With GGA-PBEsol, we obtain for AgCu<sub>5</sub>Ba<sub>4</sub> (Amm2, No. 38) a formation enthalpy of 0.0 eV atom⁻¹.

Calculations on Bi<sub>15</sub>NdSbOSe<sub>10</sub> (Pm, No. 6) with r2SCAN+rVV10 yield a formation enthalpy of -0.5 eV atom⁻¹.

With r²SCAN, we obtain for Pd<sub>15</sub>La<sub>4</sub>Na (R-3m, No. 166) a shear modulus G of 42 GPa and a Young modulus of 112 GPa.

With an optimally tuned hybrid with spin-orbit coupling, we obtain for Al7Sb2Te8 (C2) a theoretical bandgap of 2.8 eV.

With evGW0, we obtain for CaSb2Br2 (R-3m) a theoretical bandgap of 2.3 eV.

With r²SCAN, we obtain for Zr<sub>2</sub>CaO<sub>2</sub> (R-3m, No. 166) a shear modulus G of 95 GPa and a Young modulus of 236 GPa.

Calculations on the (010) surface plane of GaCdAgTe<sub>3</sub> (Cm, No. 8) with r2SCAN+rVV10 yield a surface energy per unit area of 0.3 J m-2.

With HSE06 with spin-orbit coupling, we obtain for BiAuCa<sub>2</sub> (Fm-3m, No. 225) a theoretical bandgap of 0.2 eV.

Calculations on SnPt<sub>2</sub>Ge<sub>2</sub> (P6<sub>3</sub>/mmc, No. 194) with r²SCAN yield an incompressibility of 136 GPa.

Calculations on Re<sub>4</sub>V<sub>3</sub>Nb (I4/mmm, No. 139) with r²SCAN yield a magnetic moment per atom of 0.0 μB/atom.

With r2SCAN+rVV10, we obtain for HfCdB (P-3m1) a shear modulus G of 63 GPa and a Young modulus of 163 GPa.

With r²SCAN, we obtain for CuCo<sub>4</sub>Ti<sub>3</sub> (R-3m, No. 166) a transport spin polarisation P<sub>t</sub> (negative for minority spin) of 0.00 %, an ω<sub>p</sub>,min over all directions of 3.04 eV, a maximum directional plasma frequency ω<sub>p</sub>,max of 3.17 eV, a ρ × λ of 18.1 10⁻¹⁶ Ω m², a ρ × λ (best axis) of 17.9 10⁻¹⁶ Ω m² and a resistivity × electron MFP, worst axis of 18.5 10⁻¹⁶ Ω m².

Calculations on V<sub>3</sub>CaO<sub>7</sub> (Pnma, No. 62) with r2SCAN+U (remark: the magnetic order is undecided) yield a magnetic moment per atom of 0.0 μB/atom.

With HSE, we obtain for 9R-SiC (R3m, No. 160) a magnetic moment per atom of 0.0 μB/atom.

In experiments on In2S3 (I41/amd), the density is 4.61 g/cm³ (β) and the cohesive energy is 3.45 eV per atom (heats of formation). Calculations on In<sub>2</sub>S<sub>3</sub> (I4<sub>1</sub>/amd, No. 141) with r2SCAN+rVV10 yield a density ρ of 4.57 g cm⁻³, a ΔE vs. competing phases of -35 meV per atom and a crystal binding energy relative to isolated atoms of 3.68 eV atom⁻¹.

With r2SCAN+rVV10, we obtain for MgCaSe<sub>2</sub> (R-3m, No. 166) an ionisation energy of a hydrogen-like donor of 48.61 meV, an effective donor Bohr radius a<sub>D</sub> of 11.1 Å and a static dielectric constant for point-charge screening of 13.1.

With r²SCAN, we obtain for Sn<sub>2</sub>CaSrSe<sub>2</sub>S<sub>2</sub> (I4/mmm, No. 139) (face: (0 0 1)) a fraction of the Wulff shape covered by the predominant {hkl} family of 61 %, an equilibrium crystal shape (ECS) flatness of 1 and a formation energy of a 5 nm nanoparticle of -1.323 eV atom⁻¹.

With r2SCAN+rVV10, we obtain for LiMgMnIn12Ga2As16 (C2) a density ρ of 5.35 g cm⁻³, a ΔE vs. competing phases of 47 meV per atom, a crystal binding energy relative to isolated atoms of 3.22 eV atom⁻¹ and a density of states at the Fermi level of 0.09 per eV per atom.

With r²SCAN, we obtain for Ba7Ta8O24 (Pm-3m) a magnetic moment per atom of 0.0 μB/atom.

Calculations on the (001) surface of CsSc13Hf2Se12S12 (P2/m) with r2SCAN+rVV10 yield a surface energy per unit area of 0.1 J m-2.

Experimentally, Sc2O3 (Ia-3) has a bulk modulus of 189 GPa (powder, equation of state). With r²SCAN, we obtain for Sc<sub>2</sub>O<sub>3</sub> (R-3c, No. 167) an incompressibility of 189 GPa.

With r²SCAN, we obtain for the (110) surface plane of Be<sub>3</sub>Mo<sub>2</sub>Si (P4<sub>3</sub>32, No. 212) a WF of 4.8 eV.

With r2SCAN+rVV10, we obtain for Ga<sub>12</sub>SbAs<sub>2</sub>P<sub>9</sub> (I222, No. 23) an incompressibility of 84 GPa.

Calculations on Ir2Al (P2/m) with r²SCAN yield a formation enthalpy of -0.6 eV atom⁻¹.

With r²SCAN, we obtain for the (130) surface of CaNb2O4 (Cmcm) a surface energy per unit area of 1.3 J m-2.

Calculations on HgU<sub>2</sub>O<sub>16</sub>Se<sub>3</sub> (P-1, No. 2) with r2SCAN+rVV10 yield a density ρ of 5.87 g cm⁻³, a ΔE vs. competing phases of 23 meV per atom and a crystal binding energy relative to isolated atoms of 4.61 eV atom⁻¹.

With r2SCAN+rVV10, we obtain for ZnPtSr<sub>2</sub> (P6<sub>3</sub>/mmc, No. 194) a density ρ of 5.57 g cm⁻³, a ΔE vs. competing phases of -19 meV per atom, a crystal binding energy relative to isolated atoms of 3.53 eV atom⁻¹ and a density of states at the Fermi level of 0.54 per eV per atom.

With HSE, we obtain for Ga<sub>7</sub>Zn<sub>18</sub>Mg<sub>8</sub>Li<sub>7</sub>O<sub>40</sub> (P1, No. 1) a theoretical bandgap of 3.3 eV.

Calculations on Mo<sub>4</sub>Ta<sub>8</sub>AsS<sub>23</sub> (Cm, No. 8) with r²SCAN yield a largest atom-resolved magnetic moment of 0.54 Bohr magnetons, a saturation magnetic polarisation J<sub>s</sub> of 0.00 T, an abs((N_↑ − N_↓)/(N_↑ + N_↓)) at E<sub>F</sub> of 0.00 % and a ferromagnetic stabilization energy relative to the lowest competing magnetic order of -28 meV per magnetic atom.

Calculations on Be<sub>4</sub>CdTe<sub>5</sub> (Pmn2<sub>1</sub>, No. 31) with r²SCAN yield a shear modulus G of 33 GPa and a Young modulus of 82 GPa.

With r²SCAN, we obtain for Ba<sub>4</sub>Li<sub>2</sub>OF<sub>8</sub> (P4/mmm, No. 123) an incompressibility of 60 GPa.

Calculations on Bi<sub>5</sub>ZnTi<sub>2</sub>Cs (Cmmm, No. 65) with r2SCAN+rVV10 (remark: the magnetic order is undecided) yield a largest atom-resolved magnetic moment of 0.30 Bohr magnetons, a saturation magnetic polarisation J<sub>s</sub> of 0.00 T, an abs((N_↑ − N_↓)/(N_↑ + N_↓)) at E<sub>F</sub> of 0.00 % and a ferromagnetic stabilization energy relative to the lowest competing magnetic order of -1 meV per magnetic atom.